DFT results

[G₀W₀@r2SCAN] Al3SrLiN4 (P-1), on the r2SCAN structure: calculated smallest direct band-gap energy E_g,dir = 5.13 eV
[HLE17] Tl2BiP2S7 (C2/c), on the r2SCAN+rVV10 structure: calculated smallest direct band-gap energy E_g,dir = 2.61 eV
[GLLB-SC] Re4Si7 (Cm), on the r2SCAN structure: calculated smallest direct band-gap energy E_g,dir = 0.42 eV [experiment: ReSi1.75 (alloy, triclinic, P1): smallest direct gap = 0.36 eV (298 K, optical measurements)]
[PBE+D3] H3PO4 (P21/c): calculated smallest direct band-gap energy E_g,dir = 6.01 eV
[PBE0] LiCu3TiS4 (P-43m): calculated smallest direct band-gap energy E_g,dir = 3.78 eV
[HSE06+D3] Al2CuO4 (Fd-3m): calculated smallest direct band-gap energy E_g,dir = 2.86 eV
[LAK] wakefieldite (VYO4): calculated smallest direct band-gap energy E_g,dir = 3.39 eV [experiment: optical gap = 3.78 eV (at an unstated temperature, by optical absorption, on a single crystal)]
[evGW0] alpha-GaF3, on the r2SCAN structure: calculated smallest direct band-gap energy E_g,dir = 10.81 eV [experiment: band gap = 9.6 eV (rhombohedral)]
[B3LYP] LuPrSe3 (Cmcm), on the r2SCAN+rVV10 structure (remark: 4f levels left out): calculated smallest direct band-gap energy E_g,dir = 2.06 eV
[B3LYP] calcite-type GaBO3 (R-3c), on the r2SCAN structure: calculated smallest direct band-gap energy E_g,dir = 6.55 eV
[PBE+D3] MnCu6La4S10 (P-1) (remark: D3 may have made this false): calculated smallest direct band-gap energy E_g,dir = 1.27 eV
[PBE0] Cu4O3 (I4_1/amd): calculated smallest direct band-gap energy E_g,dir = 3.25 eV [experiment: Cu4O3 (paramelaconite, I41/amd): smallest direct gap = 1.37 eV (film, 300 K, UV-Vis-NIR transmission and reflectance)]
[G₀W₀@r2SCAN] rhombohedral CsGeCl3 (R3m), on the r2SCAN+rVV10 structure: calculated smallest direct band-gap energy E_g,dir = 3.44 eV
[CAM-B3LYP] WZnO4 (P2/c), on the r2SCAN structure: calculated smallest direct band-gap energy E_g,dir = 7.52 eV
[DFT (LDA)] Hg2SO4 (P2/c): calculated smallest direct band-gap energy E_g,dir = 2.78 eV
[vdW-DF-cx] ReK2H9 (P-62m): calculated smallest direct band-gap energy E_g,dir = 5.27 eV